{"formula": "orthorhombic Ti2N2O", "sg": "Cmc2_1, #36", "case": "+2% uniaxial strain parallel to [100]", "xc": "GGA-PBEsol", "remark": "doubtful: the k-points may have missed a band edge, or a crossing of bands", "CBM effective mass [m_0]": 1.00}
{"formula": "YTaBr7Cl", "sg": "P1", "xc": "r²SCAN", "theoretical minimum vertical band gap [eV]": 1.768}
{"formula": "tetragonal HCrO2", "sg": "I4/m, #87", "xc": "r²SCAN+rVV10", "remark": "doubtful: it includes the strain energy of another functional's geometry", "relative total energy (Cmcm phase taken as zero) [meV per atom]": 64.21}
{"formula": "wurtzite zinc selenide", "sg": "P6_3mc, #186", "case": "biaxially strained by +3% in the (0001) plane", "experiment": "unstrained ZnSe (zinc blende, F-43m): highest zone-centre phonon 205 cm⁻¹ (powder, 300 K, Raman scattering)", "xc": "r²SCAN", "remark": "without LO-TO splitting", "highest Γ-point phonon frequency [cm⁻¹]": 212}
{"formula": "rhombohedral Al2In3P5", "sg": "R3m, #160", "case": "+2.4% uniaxial strain parallel to [0001]", "xc": "GGA-PBEsol", "E_strain [meV per atom]": 5.048, "uniaxial tensile stress (negative in compression) [GPa]": 2.916}
{"formula": "rhombohedral BiSb3Sn4O14", "sg": "R-3m, #166", "xc": "GGA-PBE", "lattice parameter along the a axis [angstrom]": 7.537, "lattice constant c [angstrom]": 18.46, "calculated density [g cm⁻³]": 6.982, "avg. NN distance r_NN [angstrom]": 2.144}
{"formula": "zinc-blende silicon carbide", "xc": "PET-OMat-S (machine-learned potential)", "relative total energy (R3m phase taken as zero) [meV per atom]": -3.91}
{"formula": "orthorhombic GaBN2", "sg": "Pmm2, #25", "case": "under 1.5 GPa pressure", "xc": "LDA", "average volume per atom [Å3/atom]": 11}
{"formula": "tetragonal Co2Ba2OS2F2", "sg": "I4/mmm, #139", "xc": "GGA-PBE", "magnetization M [μ_B/atom]": 0.6}
{"formula": "GeSSe", "case": "two-dimensional structure, under an in-plane biaxial strain of +1%", "xc": "LDA", "remark": "doubtful: the gap is so narrow that the bands may be crossed or inverted", "theoretical electronic band gap [eV]": 0.0}
{"formula": "tetragonal Co3Ru2Si10", "sg": "I4/mmm, #139", "xc": "GGA-PBE", "formation energy from the elements [eV atom⁻¹]": -0.3}
{"formula": "monoclinic As4SSe3I4", "sg": "Pm, #6", "case": "constrained to the Sb4SSe3I4 lattice", "xc": "LDA", "theoretical minimum vertical band gap [eV]": 1.007}
{"formula": "orthorhombic Al3Ru2Ti3", "sg": "Pmm2, #25", "case": "-0.8% uniaxial strain parallel to [100]", "xc": "PET-OMat-S (machine-learned potential)", "average volume per atom [Å3/atom]": 15}
{"formula": "WC-type chromium monocarbide", "sg": "P-6m2, #187", "xc": "GGA-PBE", "average volume per atom [Å3/atom]": 8}
{"formula": "tetragonal TiMoN2", "sg": "P4/mmm, #123", "case": "constrained to the ZrTiN2 lattice", "xc": "GGA-PBEsol", "density of states N(E) averaged over approximately E_F ± 0.2 eV [states/eV per atom]": 0.703, "Fermi-surface average of v_F [10⁵ m/s]": 4.778}
{"formula": "tetragonal titanium aluminide (TiAl)", "sg": "P4/nmm, #129", "xc": "r²SCAN", "average volume per atom [Å3/atom]": 16}
{"formula": "pyrite-type CdS2", "case": "+1% uniaxial strain parallel to [111]", "xc": "GGA-PBEsol", "theoretical electronic band gap [eV]": 1.1}
{"formula": "monoclinic Ge2As2STe4", "sg": "Cm, #8", "xc": "r²SCAN", "theoretical electronic band gap [eV]": 0.2}
{"formula": "tetragonal NbRuSr2O6", "sg": "P4/mmm, #123", "case": "biaxially strained by -0.8% in the (110) plane", "xc": "SevenNet-0 (machine-learned potential)", "average volume per atom [Å3/atom]": 13}
{"formula": "bismuth-I", "case": "under 3 GPa pressure", "xc": "PW91", "remark": "doubtful", "ρλ along the c-axis [10⁻¹⁶ Ω m²]": 106.3}
{"formula": "Sr3SSe2", "sg": "P-6m2", "xc": "LDA", "remark": "doubtful: it includes the strain energy of another functional's geometry", "formation energy from the elements [eV atom⁻¹]": -2.1}
{"formula": "trigonal Ta3Hf3C4", "sg": "P3m1, #156", "xc": "r²SCAN+rVV10", "density of states N(E) averaged over approximately E_F ± 0.2 eV [states/eV per atom]": 0.413}
{"formula": "Co2Ni5", "sg": "Immm", "xc": "GGA-PBEsol", "density of states N(E) averaged over approximately E_F ± 0.2 eV [states/eV per atom]": 1.272, "spin polarization near the Fermi level [%]": -74.74, "largest local magnetic moment (spin contribution) [μ_B]": 1.648}
{"formula": "orthorhombic AlCoNb", "sg": "Amm2, #38", "xc": "PET-OMat-S (machine-learned potential)", "average volume per atom [Å3/atom]": 14}
{"formula": "tetragonal ZnCdO2", "sg": "P-4m2, #115", "case": "biaxially strained by +1% in the (100) plane", "xc": "GGA-PBEsol", "E_strain [meV per atom]": 1.453, "average of the two in-plane principal stresses (tension taken as positive) [GPa]": 1.589}
{"formula": "trigonal NbTa2VN4", "sg": "P3m1, #156", "case": "under 3 GPa pressure", "xc": "r²SCAN", "average volume per atom [Å3/atom]": 12}
{"formula": "MgZn3O4", "sg": "Pm", "case": "-0.75% biaxial strain in the (010) plane", "xc": "PBEsol+D3", "hole effective mass (harmonic mean over directions) [m_0]": 0.661}
{"formula": "monoclinic WTaZrSi6", "sg": "P2, #3", "case": "-0.75% uniaxial strain parallel to [010]", "xc": "PET-MAD-S 1.6 (machine-learned potential)", "average volume per atom [Å3/atom]": 14}
{"formula": "hexagonal Mn2SSe", "sg": "P-6m2, #187", "case": "under 4 GPa pressure", "xc": "GGA-PBEsol", "lattice parameter along the a axis [angstrom]": 3.223, "lattice constant c [angstrom]": 5.865, "calculated density [g cm⁻³]": 6.952, "avg. NN distance r_NN [angstrom]": 2.340, "mean distance d_avg of the 7 nearest atoms from the Mn site [angstrom]": 2.423}
{"formula": "cubic NiFeV6", "sg": "Pm-3, #200", "xc": "MS2", "density of states N(E) averaged over approximately E_F ± 0.2 eV [states/eV per atom]": 0.759}
{"formula": "Ta2VNb3C6", "sg": "C2/m", "case": "+2.25% biaxial strain in the (100) plane", "xc": "r²SCAN", "average volume per atom [Å3/atom]": 11}
{"formula": "orthorhombic In9Fe4Y2La9", "sg": "Cmmm, #65", "xc": "GGA-PBE", "largest local magnetic moment (spin contribution) [μ_B]": 1.900}